{"compound": "HfSSe", "space_group": "P3m1, No. 156", "system": "freestanding sheet, 1 layer", "method": "HSE06 hybrid DFT", "calculated band-gap energy [eV]": 1.45}
{"compound": "ordered Sn₀.₂₅Si₀.₂₅Ge₀.₅", "space_group": "Cm, No. 8", "method": "r2SCAN meta-GGA", "calculated band-gap energy [eV]": 0.00}
{"compound": "SnGeSe3S", "space_group": "Pm", "method": "DFT-LDA", "calculated band-gap energy [eV]": 0.00}
{"compound": "Al₆As₂PSb₃", "space_group": "Cm, No. 8", "method": "GGA-PBE", "calculated band-gap energy [eV]": 0.38}
{"compound": "Ga₃AsN₂", "space_group": "Cmc2₁, No. 36", "method": "HSE03", "calculated band-gap energy [eV]": 2.18}
{"compound": "Sc₂Ge₂S₅", "space_group": "P-3m1, No. 164", "method": "HSE06 hybrid DFT", "calculated band-gap energy [eV]": 1.49}
{"compound": "KAgIn₂Se₂(11-20)", "space_group": "P-3m1, No. 164", "system": "8.1 Å film", "method": "GGA-PBE", "calculated band-gap energy [eV]": 0.56}
{"compound": "AlIn₅N₆", "space_group": "P31m, No. 157", "method": "PBE0@PBE", "calculated band-gap energy [eV]": 1.66}
{"compound": "Ag2Se", "space_group": "Cmcm", "system": "(100) surface, 9.2 Å film", "method": "GGA-PBE", "calculated band-gap energy [eV]": 1.36, "measured": "bulk Ag2Se (β): band gap = 0.07 eV"}
{"compound": "Ta3N5", "space_group": "Cmcm", "system": "(001) surface, 5.2 Å film", "method": "GGA-PBE", "calculated band-gap energy [eV]": 0.82}
{"compound": "hcp Rh", "space_group": "P63/mmc", "system": "(0001) surface, 6.5 Å film", "method": "rSCAN", "calculated band-gap energy [eV]": 0.00, "measured": "bulk Rh (phase not stated): band gap = 0 eV (a metal, no gap)"}
{"compound": "BN", "space_group": "P-6m2, No. 187", "system": "freestanding sheet, 1 layer", "method": "HSE06 hybrid DFT", "calculated band-gap energy [eV]": 5.63, "measured": "BN (P-6m2): optical gap = 5.83 eV (film, 1 layer, UV-vis absorption)"}
{"compound": "Si₂N₂O(1 1 0)", "space_group": "Cmc2₁, No. 36", "system": "4.7 Å film", "method": "PBE+D3(BJ)", "calculated band-gap energy [eV]": 3.39}
{"compound": "Sr₂CaMgC₄O₁₂", "space_group": "Pm, No. 6", "method": "HSE03", "calculated band-gap energy [eV]": 6.21}
{"compound": "LiIn(1 1 0)", "space_group": "Pm-3m, No. 221", "system": "4.7 Å film", "method": "r2SCAN+D4", "calculated band-gap energy [eV]": 0.00}
{"compound": "W₂MoS₅Se", "space_group": "Cm, No. 8", "method": "PBE+D3(BJ)", "calculated band-gap energy [eV]": 0.81}
{"compound": "ZrWC₂(11-20)", "space_group": "P-6m2, No. 187", "system": "9.1 Å film", "method": "AM05", "calculated band-gap energy [eV]": 0.00}
{"compound": "ordered Ta₀.₅Nb₀.₅Mo₀.₅W₀.₅As₄", "space_group": "Cm, No. 8", "method": "GGA-PBE", "calculated band-gap energy [eV]": 0.00}
{"compound": "TlGaS₂", "space_group": "P3m1, No. 156", "system": "freestanding sheet, 1 layer", "method": "DFT-LDA", "calculated band-gap energy [eV]": 0.99, "measured": "bulk TlGaS2 (C2/c): band gap = 2.45 eV (direct)"}
{"compound": "gamma-CuBr", "space_group": "F-43m", "system": "(110) surface, 7.9 Å film", "method": "GGA-PBEsol", "remark": "doubtful: the cells may differ in a second way, such as a distortion that only some of them made, so their differences needn't come from the stated change", "calculated band-gap energy [eV]": 1.14, "measured": "bulk CuBr (cubic, F-43m): band gap = 2.94 eV (293 K)"}
{"compound": "cubic InP(1 1 0)", "space_group": "F-43m, No. 216", "system": "6.3 Å film", "method": "DFT-LDA", "calculated band-gap energy [eV]": 0.63, "measured": "bulk InP (sphalerite, F-43m): band gap = 1.35 eV (at Γ)"}
{"compound": "LaYGeI₂", "space_group": "R3m, No. 160", "system": "freestanding sheet, 1 layer", "method": "GGA-PBEsol", "remark": "doubtful: the gap is so narrow that the bands may be crossed or inverted", "calculated band-gap energy [eV]": 0.09}
{"compound": "TiCo", "space_group": "P4/mmm, No. 123", "method": "GGA-PBE", "calculated band-gap energy [eV]": 0.00, "measured": "TiCo (Pm-3m): band gap = 0 eV (a metal, no gap)"}
{"compound": "Hf₆Al₂CN", "space_group": "C2/m, No. 12", "method": "GGA-PBE", "calculated band-gap energy [eV]": 0.00}
{"compound": "InF₃", "space_group": "R-3m, No. 166", "method": "HSE06@PBE", "calculated band-gap energy [eV]": 6.05, "measured": "InF3 (R-3c): band gap = 8.2 eV"}
{"compound": "Al₃Ga₃AsP₅", "space_group": "Cm, No. 8", "method": "HSE06@PBE", "calculated band-gap energy [eV]": 2.16}
{"compound": "WP2", "space_group": "Cmc21", "system": "(010) surface, 5.6 Å film", "method": "GGA-PBE", "calculated band-gap energy [eV]": 0.00, "measured": "bulk WP2 (Cmc21): band gap = 0 eV (a metal, no gap)"}
{"compound": "tetragonal ZrO₂(1 0 1)", "system": "11.8 Å film", "method": "r2SCAN+D3(BJ)", "calculated band-gap energy [eV]": 4.18, "measured": "bulk ZrO2 (tetragonal, P42/nmc): band gap = 5.8 eV"}
{"compound": "In₂Ga₃AlSb₃As₃", "space_group": "Cm, No. 8", "method": "PBE+D3(BJ)", "calculated band-gap energy [eV]": 0.00}
{"compound": "ordered In₀.₅Ga₀.₅As₀.₅Sb₀.₅", "space_group": "Cm, No. 8", "method": "GGA-PBEsol", "calculated band-gap energy [eV]": 0.00}
{"compound": "ScTaPd₂Sn₂", "space_group": "R3m, No. 160", "method": "GGA-PBE", "calculated band-gap energy [eV]": 0.46}
{"compound": "LiP₅(1 0 0)", "space_group": "Pna2₁, No. 33", "system": "10.5 Å film", "method": "HSE06@PBE", "calculated band-gap energy [eV]": 1.31}